First-principles data

Calculations on intermetallic LaPdCu₄ in R3m (at 6 GPa) with RPBE yield a computed E_gap of 0.00 eV.
Calculations on CdInGaSe4 in I-4 (-3% biaxial strain in the (110) plane) with DFT (r2SCAN) yield a computed E_gap of 1.54 eV.
Calculations on a sheet of ordered W₀.₅Mo₀.₅O₃ (-1% biaxial strain in its plane) with hybrid DFT (HSE06) (remark: doubtful) yield an ionisation energy of 9.77 eV.
With SevenNet-0 (machine-learned potential), we obtain for ordered GeSe₀.₅Te₀.₅ in Cm (-0.75% uniaxial strain along [010]) an average volume per atom of 26.8 Å³/atom.
With PBE+U, we obtain for GdFeGe2O7 in Cmme a computed gap between occupied and unoccupied bands at the sampled k-points (may overestimate the band gap, reported as 0 below 0.1 eV) of 1.96 eV.
With HSE06@PBE, we obtain for ordered CaBr₀.₅I₁.₅ in P3m1 (on the lattice of Pb2BrI3) a computed E_gap of 4.99 eV.
With PET-OMat-S (machine-learned potential), we obtain for indium antimonide in Immm a formation enthalpy of 0.00 eV/atom. Experiment gives InSb (zincblende, F-43m) a formation enthalpy of -29.3 kJ/mol, or -0.152 eV/atom (298 K).
With vdW-DF-cx, we obtain for ordered TiTa₀.₅Nb₀.₅N₂ in P2/m (at 4 GPa) an average volume per atom of 9.9 Å³/atom.
With DFT (PBEsol), we obtain for CoZnTe₂ (cobalt zinc telluride) in P4̄m2 (-1.5% biaxial strain in the (001) plane) a unit-cell edge length a of 4.099 angstrom, a c of 5.996 angstrom, a density of 6.255 g cm⁻³, an average nearest-neighbor distance of 2.509 angstrom, a min. Zn–1NN distance of 2.603 angstrom and a maximum first-shell Zn–neighbour separation r_max of 2.603 angstrom.
With DFT (PBEsol), we obtain for MoCr₃O₈ (molybdenum chromium oxide) in P2/m (-1.6% uniaxial strain along [001]) a computed E_gap of 0.00 eV.
With DFT (r2SCAN), we obtain for Ba₂YBiO₆ (barium yttrium bismuth oxide) in Fm3̄m (on the lattice of Ba2YNbO6) a Hill-averaged shear modulus GH of 86.60 GPa, a Young's modulus (Voigt–Reuss–Hill average) of 220.8 GPa, an elastic stiffness c11 of 319.7 GPa, an elastic stiffness c12 of 85.13 GPa and an elastic stiffness c44 of 70.57 GPa.
Calculations on lithium aluminum disulfide in R3m with DFT (PBEsol) yield a density of 2.092 g cm⁻³, an average nearest-neighbor distance of 2.228 angstrom, a unit-cell edge length a of 3.751 angstrom, a c of 19.16 angstrom and a ⟨dNN⟩ (S site, 4-fold coordination) of 2.333 angstrom.
Calculations on Li₂NiCuO₄ (lithium nickel copper oxide) in Imma with PBE+U yield a magnetic moment of 0.13 μB per atom.
Calculations on a sheet of PbSnNF (-2.4% biaxial strain in its plane) with DFT (PBE) (remark: doubtful) yield an ionisation energy of 5.20 eV.
Calculations on rock-salt quicklime (+3% biaxial strain in the (001) plane) with WC yield a ΔE vs. the undeformed cell of 18.29 meV/atom and a mean in-plane stress σ∥ (positive = tensile) of 6.604 GPa.
Calculations on LiNbO3-type magnesium metasilicate (+1.2% biaxial strain in the (0001) plane) with DFT (PBE) yield a unit-cell edge length a of 4.936 angstrom, a c of 12.49 angstrom, a density of 3.796 g cm⁻³, an average nearest-neighbor distance of 1.832 angstrom, a min. O–1NN distance of 1.780 angstrom and a maximum first-shell O–neighbour separation r_max of 2.157 angstrom. As measured, unstrained MgSiO3 (enstatite, Pbca) has a density of 3.18 g/cm³.
Calculations on Ni₃Cu₃Sb₂ (nickel copper antimonide) in Pmm2 with DFT (LDA) yield a density of states within about 0.2 eV of the Fermi energy of 0.528 states/eV per atom.
With DFT (LDA), we obtain for ordered TiSi₀.₅Ge₀.₅ in Pmmm (-3% uniaxial strain along [001]) an average volume per atom of 14.3 Å³/atom.
With PET-MAD-S 1.6 (machine-learned potential), we obtain for Ti₂VCN₂ in C2 (Imm2 order) an average volume per atom of 9.4 Å³/atom.
Calculations on Ga₃P₂As in P3m1 (+4.5% shear strain between [11-20] and [0001]) with DFT (PBEsol) yield a computed E_gap of 0.96 eV.
Calculations on intermetallic CoNi in R3̄m with DFT (PBEsol) yield a magnetic moment of 1.11 μB per atom. In the lab, CoNi (alloy, Fm-3m) shows a saturation moment per atom of 1.235 μB (magnetic induction).
Calculations on La3Si2 in P4/mbm (-2.4% biaxial strain in the (001) plane) with DFT (LDA) yield a density of states within about 0.2 eV of the Fermi energy of 1.089 states/eV per atom, a ΔE vs. the undeformed cell of 12.03 meV/atom and a mean in-plane stress σ∥ (positive = tensile) of -3.187 GPa.
Calculations on BeCdSeTe in Amm2 with SevenNet-l3i5 (machine-learned potential) yield an average volume per atom of 23.3 Å³/atom.
Calculations on Cs₂LiYF₆ (cesium lithium yttrium fluoride) in Fm3̄m with DFT (LDA) yield a computed minimum direct energy gap of 7.752 eV.
With PET-OMAD-S (machine-learned potential), we obtain for zinc-blende silicon carbide an average volume per atom of 10.3 Å³/atom. In experiments on SiC (F-43m), the volume is 10.35 Å³/atom (diffraction).
With DFT (r2SCAN), we obtain for Pb₂CrMoO₈ (lead chromium molybdenum oxide) in I4̄m2 (remark: doubtful) a density of 5.808 g cm⁻³, an average nearest-neighbor distance of 1.857 angstrom, a unit-cell edge length a of 7.653 angstrom, a c of 6.739 angstrom and a ⟨dNN⟩ (Pb site, 8-fold coordination) of 2.616 angstrom.
With DFT (LDA), we obtain for CdMnSe₂ (cadmium manganese selenide) in Cm (+2.25% uniaxial strain along [001], other dimensions held) an average electron effective mass of 0.13 m_0.
Calculations on Sr2HfTiO6 in P4/mmm with DFT (PBEsol) yield a formation enthalpy of -3.30 eV/atom.
Calculations on Hf2VN3 in P-3m1 with WC (remark: doubtful) yield a density of states within about 0.2 eV of the Fermi energy of 0.490 states/eV per atom.
Calculations on L10 CoPd (-1% biaxial strain in the (001) plane) with vdW-DF yield a density of states within about 0.2 eV of the Fermi energy of 1.165 states/eV per atom, an average Fermi velocity of 3.437 10⁵ m/s, a spin polarisation in the vicinity of the Fermi level of -75.65 % and a largest on-site spin moment of 1.835 Bohr magnetons. In the lab, unstrained CoPd (phase not stated) shows an ordered moment of 2 μB (for Co, neutron diffraction).
With DFT (PBEsol), we obtain for Sr2ZrVS6 in P-3m1 (at 4.5 GPa) a unit-cell edge length a of 6.393 angstrom, a c of 5.633 angstrom, a density of 4.245 g cm⁻³, an average nearest-neighbor distance of 2.519 angstrom and a ⟨dNN⟩ (V site, 6-fold coordination) of 2.352 angstrom.
Calculations on CdInAlO₄ (cadmium indium aluminum oxide) in Imma (+3% biaxial strain in the (001) plane) with DFT (LDA) yield an average electron effective mass of 0.19 m_0.